Calculated properties

## GeN (C2/m, No. 12)
r2SCAN results
E_form: -0.08 eV atom⁻¹

## Ca4SnO5 (Pmm2)
r2SCAN results
E_form: -2.82 eV atom⁻¹

## TiLiSCl3 (P-3, No. 147)
rev-vdW-DF2 results
E_form: -1.74 eV atom⁻¹

## Ir2CaO5 (P-1, No. 2)
r2SCAN results
E_form: -1.44 eV atom⁻¹

## NO5P (P6_3/m, No. 176)
r2SCAN+rVV10 results
E_form: -0.92 eV atom⁻¹

## TiGeMoS4 (P-1, No. 2)
r2SCAN+rVV10 results
E_form: -0.99 eV atom⁻¹

## CuAgO2 (C2, No. 5)
r2SCAN+U results
E_form: -0.49 eV atom⁻¹

## SiTeSe (I2_12_12_1, No. 24)
r2SCAN+rVV10 results
E_form: -0.28 eV atom⁻¹

## SnBe2Ag2S5 (P1, No. 1)
r2SCAN+rVV10 results
E_form: -0.65 eV atom⁻¹

## ScTaO7S (P1, No. 1)
r2SCAN+rVV10 results
E_form: -2.67 eV atom⁻¹

## Fe3Mg8Cu9Sb4O27 (P-62m, No. 189)
r2SCAN+U results
E_form: -1.85 eV atom⁻¹

## Sn3Ca (Pm-3m, No. 221)
PBEsol results
E_form: -0.45 eV atom⁻¹
experimental value: formation enthalpy -180 kJ/mol (give or take 0.044, at 298 K)

## GaBiBa2O6 (Fm-3m, No. 225)
r2SCAN results
E_form: -2.16 eV atom⁻¹

## Al4RhLaSi2 (R-3m, No. 166)
r2SCAN results
E_form: -0.61 eV atom⁻¹

## ZrMgN2 (Pmmn, No. 59)
r2SCAN results
E_form: -1.60 eV atom⁻¹

## Mn3Ni2O8 (Pmn2_1, No. 31)
r2SCAN results
E_form: -1.77 eV atom⁻¹

## Zn3Ni4Mg (I4/mmm, No. 139)
r2SCAN results
E_form: -0.21 eV atom⁻¹

## TiGeMoO6 (Pna21)
r2SCAN+U results
E_form: -2.39 eV atom⁻¹

## CuSrSb2O5 (P-1, No. 2)
r2SCAN results
E_form: -1.74 eV atom⁻¹

## MoGe (P4/mmm), no spin
r2SCAN+rVV10 results
E_form: -0.09 eV atom⁻¹

## platinum diphosphide (PtP2) (C2/c, No. 15)
r2SCAN+rVV10 results
E_form: -0.67 eV atom⁻¹

## In2SbAs (P-4m2, No. 115)
r2SCAN+rVV10 results
E_form: -0.26 eV atom⁻¹

## TcTiMn2O6 (Pc, No. 7)
r2SCAN+U results
E_form: -2.33 eV atom⁻¹

## Mo3InN5 (Cmcm, No. 63)
r2SCAN results
E_form: -0.17 eV atom⁻¹